Computed values

Calculations on Na4GeCS6 (Cm) with DFT-PBE yield an E_f of -0.6 eV atom⁻¹.
With RPBE, we obtain for Zr2Sn3S5Se5 (P3m1) (remark: doubtful: it includes the strain energy of another functional's geometry) an E_f of -0.7 eV atom⁻¹.
Calculations on perovskite AlTi3C (at 2 GPa) with DFT-r2SCAN yield a density of electronic states g(E) within roughly 0.2 eV on either side of the Fermi level of 0.537 states/eV per atom.
Calculations on SiO2 (P3121) (+3.6% biaxial strain in the (0001) plane) with GW (G0W0@PBE) yield a calculated E_g^dir of 9.212 eV. Measurements on unstrained SiO2 (P42/mnm) find an optical gap of 8.75 eV (single crystal, 290 K, optical absorption threshold).
Calculations on RhMnSi (Pnma) with DFT-PBE yield a net magnetic moment μ of 1.2 Bohr magnetons per atom.
With HSE06@PBE, we obtain for T1-phase NbNaO3 (-1.5% biaxial strain in the (001) plane) a calculated E_g^dir of 3.646 eV. When unstrained NbNaO3 (Pbcm) is measured, the smallest direct gap is 4.45 eV (295 K, spectroscopic ellipsometry).
Calculations on orthorhombic GeS (Pnma) with DFT-PBE (remark: doubtful: it includes the strain energy of another functional's geometry) yield an E_f of -0.3 eV atom⁻¹. Experimentally, it has a formation enthalpy of -69 kJ/mol (orthorhombic).
With DFT (LDA), we obtain for Ga4P (P-43m) an E_f of 0.2 eV atom⁻¹.